Computed values

When AgCl (Fm-3m) is measured, the volume is 21.33 Å³/atom (diffraction). With SevenNet-0 (machine-learned potential), we obtain for rock-salt AgCl (Fm-3m) a cell volume per atom of 22.2 Å^3/atom. With AM05, we obtain for WMoGe₂Si₂ (P1, triclinic) a cell volume per atom of 14.0 Å^3/atom.